Computed values

When Cs2Rb2BeAs2 (R-3m, No. 166) is calculated with WC, the highest Γ-point phonon frequency of the simulation cell is 766.1 cm-1.
We ran SevenNet-l3i5 (machine-learned potential) on Mg2PdO4 (Cmmm, No. 65) and found that its volume is 11.3 Å3/atom.
When LaAu2Al (R-3m, No. 166) is calculated with HSE12s (remark: without LO-TO splitting), the highest phonon wavenumber at q = 0 (without LO–TO splitting) is 256 cm-1.
We ran PET-OMat-S (machine-learned potential) on Cu3N (P6322, No. 182) (same cell size and shape as Ni3N) (remark: without LO-TO splitting) and found that its highest phonon wavenumber at q = 0 (without LO–TO splitting) is 622 cm-1. As measured, Cu3N (cubic anti-ReO3, Pm-3m) has a highest zone-centre phonon of 629.1 cm⁻¹ (film, FTIR reflectivity and transmissivity).
We ran LDA on HfNb2TaN4 (P3m1, No. 156) and found that its volume is 10.6 Å3/atom.
When V4SiSe8 (F-43m, No. 216) is calculated with PBEsol, the enthalpy of formation is -0.70 eV per atom.
When MnFe2Co3 (P2/m) is calculated with PET-OMat-S (machine-learned potential), the bulk modulus B is 174 GPa.
When Al3PAs2 (Imm2, No. 44) is calculated with PBEsol, the static relative permittivity is 11.2.